Simulation summary

VO2(M1) [P21/c], temperature: 300 | HSE06 (remark: without scattering by spins) | lattice thermal conductivity along the most conductive direction at 300 K from the Boltzmann transport equation with HSE06 7.07 W/m·K | mean phonon thermal conductivity κ_ph at 300 K for isotopically pure material (Boltzmann transport, HSE06) 6.24 W/m·K | κ_ph(300 K) along a from HSE06 Boltzmann transport calculations 7.06 W/m·K | κ_ph,b (300 K, HSE06 BTE) 5.78 W/m·K | phonon thermal conductivity along c at 300 K from Boltzmann transport calculations with the HSE06 hybrid functional 6.13 W/m·K [observed: thermal conductivity 3.5 W/(m K) (polycrystal, 99% dense, 295 K, laser flash)]
BeAl2SiN4 [I-42m], temperature: 300 | HSE06 | lattice thermal conductivity along the most conductive direction at 300 K from the Boltzmann transport equation with HSE06 126.75 W/m·K | mean phonon thermal conductivity κ_ph at 300 K for isotopically pure material (Boltzmann transport, HSE06) 115.27 W/m·K | relative weight of the four-phonon channel in the scattering of phonons that carry heat, from HSE06-based Boltzmann transport at 300 K 2.3 % | cutoff MFP giving half of the total lattice thermal conductivity at 300 K by the BTE with the HSE06 hybrid functional 135.3 nm | κ_ph(300 K) along a from HSE06 Boltzmann transport calculations 107.74 W/m·K | κ_ph,b (300 K, HSE06 BTE) 107.74 W/m·K
Al5C3N [P63/mmc] | HSE06 | lattice thermal conductivity along the most conductive direction at 300 K from the Boltzmann transport equation with HSE06 17.89 W/m·K
Cr2SiO4 [Fddd], temperature: 300 | HSE06 (remark: without scattering by spins) | lattice thermal conductivity along the most conductive direction at 300 K from the Boltzmann transport equation with HSE06 23.13 W/m·K | mean phonon thermal conductivity κ_ph at 300 K for isotopically pure material (Boltzmann transport, HSE06) 14.82 W/m·K | κ_ph(300 K) along a from HSE06 Boltzmann transport calculations 14.67 W/m·K | κ_ph,b (300 K, HSE06 BTE) 6.40 W/m·K | phonon thermal conductivity along c at 300 K from Boltzmann transport calculations with the HSE06 hybrid functional 23.13 W/m·K
YIn3N4 [Cm], temperature: 300 | HSE06 | lattice thermal conductivity along the most conductive direction at 300 K from the Boltzmann transport equation with HSE06 57.88 W/m·K | mean phonon thermal conductivity κ_ph at 300 K for isotopically pure material (Boltzmann transport, HSE06) 49.02 W/m·K | relative weight of the four-phonon channel in the scattering of phonons that carry heat, from HSE06-based Boltzmann transport at 300 K 5.0 % | cutoff MFP giving half of the total lattice thermal conductivity at 300 K by the BTE with the HSE06 hybrid functional 111.0 nm | κ_ph(300 K) along a from HSE06 Boltzmann transport calculations 46.98 W/m·K | κ_ph,b (300 K, HSE06 BTE) 57.88 W/m·K
Hf(CN2)2 [Pbcn] | HSE06 | lattice thermal conductivity along the most conductive direction at 300 K from the Boltzmann transport equation with HSE06 2.95 W/m·K
c-BAs, temperature: 300 | HSE06 | lattice thermal conductivity along the most conductive direction at 300 K from the Boltzmann transport equation with HSE06 1572.22 W/m·K | mean phonon thermal conductivity κ_ph at 300 K for isotopically pure material (Boltzmann transport, HSE06) 1873.31 W/m·K | relative weight of the four-phonon channel in the scattering of phonons that carry heat, from HSE06-based Boltzmann transport at 300 K 23.7 % | cutoff MFP giving half of the total lattice thermal conductivity at 300 K by the BTE with the HSE06 hybrid functional 1405.7 nm | κ_ph(300 K) along a from HSE06 Boltzmann transport calculations 1572.22 W/m·K | κ_ph,b (300 K, HSE06 BTE) 1572.22 W/m·K [observed: thermal conductivity 1000 W/(m K) (zincblende, single crystal, grown by chemical vapor transport)]
ZnTe, temperature: 300 | HSE06 | lattice thermal conductivity along the most conductive direction at 300 K from the Boltzmann transport equation with HSE06 17.29 W/m·K | mean phonon thermal conductivity κ_ph at 300 K for isotopically pure material (Boltzmann transport, HSE06) 17.95 W/m·K | relative weight of the four-phonon channel in the scattering of phonons that carry heat, from HSE06-based Boltzmann transport at 300 K 19.2 % | cutoff MFP giving half of the total lattice thermal conductivity at 300 K by the BTE with the HSE06 hybrid functional 346.6 nm | κ_ph(300 K) along a from HSE06 Boltzmann transport calculations 17.29 W/m·K | κ_ph,b (300 K, HSE06 BTE) 17.29 W/m·K [observed: thermal conductivity 0.18 W/(cm K) (300 K, lattice part)]